Simulation summary

TaNbB2 (Amm2), +3% uniaxial strain along [100] by DFT (PBE) → density of states within about 0.2 eV of the Fermi level 0.221 states/eV per atom, energy relative to the unstrained cell 13.87 meV/atom, uniaxial stress, positive in tension 12.88 GPa
Sc₆NiTe₂ (P6̄2m) by DFT (PBE) → density of states within about 0.2 eV of the Fermi level 1.264 states/eV per atom
Ta₂Co (I4/mcm) by MS2 → density of states within about 0.2 eV of the Fermi level 0.883 states/eV per atom
ordered Hf₀.₅Ti₁.₅N (Amm2), uniaxial [010] strain of +1%, laterally clamped by RPBE → density of states within about 0.2 eV of the Fermi level 0.507 states/eV per atom, energy relative to the unstrained cell 1.443 meV/atom, uniaxial stress, positive in tension 3.318 GPa
Au₃Sn (Pm3̄m) by revPBE → density of states within about 0.2 eV of the Fermi level 0.358 states/eV per atom
tetragonal perovskite SRO (I4/mcm) by DFT (LDA) → density of states within about 0.2 eV of the Fermi level 0.695 states/eV per atom, spin polarisation near the Fermi level -10.58 %, largest spin moment on one atom 0.869 μB [observed: SrRuO3 (Pnma): ordered moment 1.4 μB (for Ru, neutron powder diffraction)]
RbN₂ (I4/mmm), +1.5% equibiaxial strain in (100), other strain components zero by DFT (PBEsol) → density of states within about 0.2 eV of the Fermi level 0.671 states/eV per atom, mean Fermi velocity 3.263 10⁵ m/s, energy relative to the unstrained cell 1.421 meV/atom, mean in-plane stress, positive in tension 0.851 GPa
WS₃ (tungsten trisulfide) (Imma), ε_biax = +1% in the (010) plane by GFN1-xTB (tight binding) → density of states within about 0.2 eV of the Fermi level 0.508 states/eV per atom, energy relative to the unstrained cell 2.572 meV/atom, mean in-plane stress, positive in tension 1.790 GPa
LaH₂ (lanthanum dihydride) (Fm3̄m), constrained to the LuH₂ lattice by MS2 → density of states within about 0.2 eV of the Fermi level 0.217 states/eV per atom, mean Fermi velocity 7.219 10⁵ m/s
W₄Mo₃ (Fmmm), ε_biax = +1% in the (001) plane by LAK → density of states within about 0.2 eV of the Fermi level 0.433 states/eV per atom, energy relative to the unstrained cell 4.448 meV/atom, mean in-plane stress, positive in tension 4.627 GPa
GeSe₂ (germanium diselenide) (P3̄m1) by vdW-DF-C09 → density of states within about 0.2 eV of the Fermi level 0.305 states/eV per atom, mean Fermi velocity 4.209 10⁵ m/s
AlNbRu6 (P4/mmm), +3.6% biaxial strain in the (001) plane, other dimensions held by DFT (r2SCAN) → density of states within about 0.2 eV of the Fermi level 1.415 states/eV per atom, energy relative to the unstrained cell 59.87 meV/atom, mean in-plane stress, positive in tension 17.51 GPa
body-centered cubic vanadium, external pressure of 20 GPa by PW91 → density of states within about 0.2 eV of the Fermi level 1.620 states/eV per atom, mean Fermi velocity 4.325 10⁵ m/s, Drude plasma energy (mean over directions) 8.938 eV, resistivity times mean free path, ρλ (mean over directions) 3.181 10⁻¹⁶ Ω m² [observed: V (Im-3m) at ambient pressure: plasma energy 5.2 eV]
WPI (P6̄m2) by DFT (PBE) → density of states within about 0.2 eV of the Fermi level 0.524 states/eV per atom
B4N3P (P3m1) by DFT (r2SCAN) → density of states within about 0.2 eV of the Fermi level 0.041 states/eV per atom
V₂N (divanadium nitride) (R3̄m) by LAK → density of states within about 0.2 eV of the Fermi level 0.715 states/eV per atom, mean Fermi velocity 3.282 10⁵ m/s